Simulation summary

Crystal  Space group  measured  Method  Incompressibility [GPa]
Y5Sn3  P63/mcm  -  r²SCAN  66
Zr₃PbN  Cmcm  -  r²SCAN  127
InSe₂  P2₁/c  -  r²SCAN+rVV10  32
InTe  I4/mcm  bulk modulus = 28.7 GPa (high-pressure diffraction)  GGA-PBEsol  26
Tl3Cu3Ta2S8  C2  -  r²SCAN  19
Zn₂SnGeP₄  I4̄  -  r²SCAN  79
NaAl5Ti2O12  Pbam  -  r²SCAN  174
Zr₄NiZn  P4/mcc  -  r²SCAN  112
HfO₂  P4₂/nmc  HfO2 (PbCl2 type, Pnma): bulk modulus = 340 GPa  r²SCAN  201
Ir₃Zn₅  Cmmm  -  r²SCAN  198
FeNi15Zn4  P4/mmm  -  r²SCAN  195
La₂W₃O₁₂  C2/c  bulk modulus = 63.4 GPa (powder, diamond-anvil-cell XRD to 6 GPa)  r²SCAN  63
HfRh₂  Cmmm  -  r²SCAN  216
ScZrSn  P63/mmc  -  r²SCAN  90
Sr₃TiRuO₇  I4mm  -  r²SCAN+U  158
Ni2SiO4  Fd-3m  bulk modulus = 214 GPa (spinel (γ), 298 K, isothermal, K0' set to 4.0, X-ray diffraction)  r²SCAN+U  224